Computed values

Within HSE06, the (100) surface of CaFeNiSi2 (I-4m2) (9.7 Å film) is found to have a calculated band gap of 0.00 eV.
MgZn3S2Se2 (Pmm2) was studied in HSE06, where its calculated band gap equals 2.88 eV.
AcOH (F-43m, cubic) was studied in TM, where its calculated band gap equals 3.59 eV.
Measurements on bulk TmVO4 (I41/amd) find a band gap of 3.7 eV (optical measurement). A (100)-oriented surface of TmVO4 (thulium vanadate) (I41/amd, tetragonal) (7.1 Å thick film) was studied in HSE06, where its calculated band gap equals 4.64 eV.
When bulk YNbO4 (C2/c) is measured, the band gap is 4.4 eV (transmittance). Within HSE06, a (010)-oriented surface of YNbO4 (yttrium niobate) (P2/c, monoclinic) (10.8 Å thick film) is found to have a calculated band gap of 4.86 eV.
KRhSe2 (10-10) (P-3m1, trigonal) (13.2 Å thick film) was studied in HISS+SOC, where its calculated band gap equals 1.78 eV.
As measured, Pb2SnSe3 (alloy, Fm-3m) has a band gap of 0.1 eV (film, doped, 2 K, infrared Landau-level magneto-spectroscopy). Within r2SCAN, Pb2SnSe3 (C2/m, monoclinic) is found to have a calculated band gap of 0.20 eV.
Within HSE06+D3(BJ), a sheet of ThOHCl (R-3m) (1 layer) is found to have a calculated band gap of 5.51 eV.
In the lab, bulk Cu2GeS3 (Cc) shows a band gap of 1.65 eV (powder, 295 K, quantum-efficiency edge). Within r2SCAN, a (010)-oriented surface of Cu2GeS3 (copper germanium sulfide) (Imm2, orthorhombic) (16.5 Å thick film) (remark: doubtful: the gap is so narrow that the bands may be crossed or inverted) is found to have a calculated band gap of 0.05 eV.
A (010) film of Ga2PSb (about 7 Å thick ({11-20} on the underlying hexagonal axes), with In for the outermost Ga) was studied in r2SCAN, where its calculated band gap equals 0.00 eV.
Within LDA, LaLuAl2O6 (P4/mmm, tetragonal) is found to have a calculated band gap of 3.16 eV.
BaCa2Sn (001) (Cmcm, orthorhombic) (4.5 Å thick film) was studied in HSE03+SOC, where its calculated band gap equals 0.00 eV.
Within HSE06, Ba2MgF6 (10-10) (P-3m1, trigonal) (14.9 Å thick film) is found to have a calculated band gap of 6.72 eV.
ordered In0.5Al0.5P0.25Sb0.75 (010) (Cm, monoclinic) (8.7 Å thick film) was studied in HSE06, where its calculated band gap equals 1.53 eV.
HfTiMoCu (110) (P4mm, tetragonal) (9.1 Å thick film) was studied in mTASK, where its calculated band gap equals 0.00 eV.
Ti6ZnTe2 (P-62m) was studied in HSE06, where its calculated band gap equals 0.00 eV.
In the lab, bulk PbCl2 (orthorhombic, Pnma) shows a band gap of 4.86 eV (5 K, from n=1 and n=2 excitons, assumed hydrogenic, exciton series). Within GW (G0W0 from r2SCAN), cotunnite lead chloride (001) (10.0 Å thick film) is found to have a calculated band gap of 4.82 eV.
Within r2SCAN, CsCdAs (100) (P4/nmm, tetragonal) (11.5 Å thick film) is found to have a calculated band gap of 0.61 eV.
Within PBEsol, CaNiPN (100) (P4/nmm, tetragonal) (10.9 Å thick film) is found to have a calculated band gap of 0.00 eV.
Within PBEsol+D3, Cd2OSe (100) (Pnma, orthorhombic) (9.0 Å thick film) (remark: doubtful: the gap is so narrow that the bands may be crossed or inverted) is found to have a calculated band gap of 0.11 eV.
PdAg (11-20) (P-6m2, hexagonal) (5.6 Å thick film) was studied in HSE06, where its calculated band gap equals 0.00 eV.
Within PBEsol, ordered Hg0.8Zn0.2S (100) (I-4m2, tetragonal) (8.1 Å thick film) is found to have a calculated band gap of 0.79 eV.
BeSnSb2 (110) (I-42d, tetragonal) (10.7 Å thick film) was studied in HSE06, where its calculated band gap equals 0.45 eV.
NbV3Mo2Si2 (Pmm2, orthorhombic) was studied in PBEsol+DMFT, where its calculated band gap equals 0.00 eV.